First-principles data

crystal & symmetry & system & observed & functional & result \\
\hline
RbZn2BO3Cl2 & R32 & - & - & DFT (r2SCAN) & CBM effective mass 0.49 m₀ \\
K4CuCrS4 & I222 & +2% biaxial strain in the (001) plane, other dimensions held & - & DFT (PBEsol) & average DOS within approximately ±0.2 eV of the Fermi level 0.500 states/eV per atom; spin polarization near the Fermi level 100 %; highest spin magnetic moment among all atomic sites 2.608 Bohr magnetons; energy difference ΔE with respect to the unstrained lattice 3.154 meV per atom; average in-plane stress (tensile positive) 1.125 GPa \\
TiSe & P63/mmc & -2.4% biaxial strain in the (0001) plane & - & DFT (PBEsol) & average DOS within approximately ±0.2 eV of the Fermi level 0.450 states/eV per atom; energy difference ΔE with respect to the unstrained lattice 11.58 meV per atom; average in-plane stress (tensile positive) -5.151 GPa \\
monoclinic TiGeSi & P2, no. 3 & under 8 GPa & - & DFT (PBE) & unit-cell parameter a 4.832 Å; unit-cell parameter b 8.274 Å; unit-cell parameter c 4.927 Å; mass per unit volume 5.748 g cm⁻³; mean nearest-neighbour (NN) spacing 2.553 Å; distance from silicon to the closest atom in its first coordination shell 2.546 Å \\
α-Si3N4 & P31c & +1.5% biaxial strain in the (0001) plane & unstrained Si3N4 (P31c): volume 10.49 Å³/atom (diffraction) & GFN1-xTB (tight binding) & mean atomic volume 12 Å³ per atom \\
cubic LaAlO₃ & Pm3̄m, no. 221 & +2.4% (001) biaxial strain & - & CHGNet 0.3.0 (machine-learned potential) & energy difference ΔE with respect to the unstrained lattice 12.35 meV per atom; average in-plane stress (tensile positive) 6.810 GPa \\
Bi2FeAlS6 & R3 & - & - & BLYP & total magnetic moment per atom 0.5 μB/atom \\
monoclinic Nb₆C₅ & - & +3% (010) biaxial strain & unstrained Nb6C5 (C2/m): volume 12.00 Å³/atom (diffraction) & PET-OMat-S (machine-learned potential) & mean atomic volume 13 Å³ per atom \\